Computed values

| Formula | Symmetry | Case | Functional | Remark | Result | observed |
|---|---|---|---|---|---|---|
| L12 TaIr$_{3}$ | Pm$\bar{3}$m | +0.75% biaxial strain in the (001) plane | vdW-DF-C09 | - | volume per atom 14.9 Å³/atom | unstrained TaIr3 (Pm-3m): volume 14.70 Å³/atom (diffraction) |
| SnPbGe$_{2}$ | R3m | +1% uniaxial strain along [0001], other dimensions held | MACE-MPA-0 (machine-learned potential) | - | E$_{strain}$ 0.568 meV/atom; uniaxial tensile stress (negative in compression) 0.596 GPa | - |
| Ta$_{2}$NbN$_{3}$ | P$\bar{6}$2m | +1% uniaxial strain along [0001] | SevenNet-l3i5 (machine-learned potential) | - | E$_{strain}$ 1.726 meV/atom; uniaxial tensile stress (negative in compression) 4.755 GPa | - |
| Mn$_{2}$SeTe | R3m | spins ferromagnetic | LAK | - | largest local magnetic moment (spin contribution) 4.479 μ_B | - |
| Li$_{2}$TaNbO$_{6}$ | P4/m | at 20 GPa | HSE06@PBE | - | calculated minimum vertical band gap 4.041 eV | - |
| AlIn$_{3}$O$_{6}$ | R3 | -3% biaxial strain in the (10-10) plane | HSE06@PBE | - | calculated minimum vertical band gap 3.306 eV | - |
| Be$_{4}$Se$_{3}$S | P$\bar{4}$3m | -3% biaxial strain in the (111) plane | PET-OMat-S (machine-learned potential) | - | E$_{strain}$ 19.03 meV/atom; average in-plane normal stress (+ tensile, − compressive) -6.436 GPa | - |
| Mo3ReS6Se2 | P3m1 | - | TPSS | doubtful: it includes the strain energy of another functional's geometry | ΔH$_{f}$ -0.65 eV atom⁻¹ | - |
| HfZrO$_{4}$ | I4$_{1}$/a | - | PBE0@PBE | - | calculated minimum vertical band gap 6.982 eV | - |
| HfSe$_{2}$ | P4$_{2}$/nmc | - | PET-OMat-S+D3(BJ) (machine-learned potential) | - | volume per atom 23.4 Å³/atom | - |
| In3PAs2 | P3m1 | +1% uniaxial strain along [0001] | GGA-PBE | - | lattice constant a 4.312 Å; length of lattice vector c 10.70 Å; crystallographic density D$_{x}$ 5.062 g cm⁻³; average distance from each atom to its closest neighbor 2.635 Å; minimum first-shell distance around As 2.663 Å; distance from As to its farthest first-shell neighbor 2.692 Å | - |
| TiCl$_{4}$ | P2/c | - | LDA | doubtful | hole effective mass (harmonic mean over directions) 1.253 m_e | - |
| YO | F$\bar{4}$3m | +1% biaxial strain in the (110) plane | SCAN | - | near-Fermi-level density of states (DOS, window half-width ≈ 0.2 eV) 0.753 states/eV per atom; Fermi velocity averaged over the Fermi surface 3.948 10⁵ m/s | - |
| PbZnSe$_{2}$ | P3m1 | - | PET-MAD-S 1.6+D3(BJ) (machine-learned potential) | - | ΔH$_{f}$ -0.58 eV atom⁻¹ | - |
| Ca2HfMnBi4 | P-4m2 | -0.75% biaxial strain in the (001) plane | GGA-PBEsol | - | lattice constant a 4.375 Å; length of lattice vector c 11.15 Å; crystallographic density D$_{x}$ 8.942 g cm⁻³; average distance from each atom to its closest neighbor 3.041 Å; minimum first-shell distance around Mn 2.894 Å; distance from Mn to its farthest first-shell neighbor 3.093 Å | - |
| Ba$_{2}$SrV$_{2}$O$_{7}$ | I4/mmm | - | PBE+U | - | ΔH$_{f}$ -2.94 eV atom⁻¹ | - |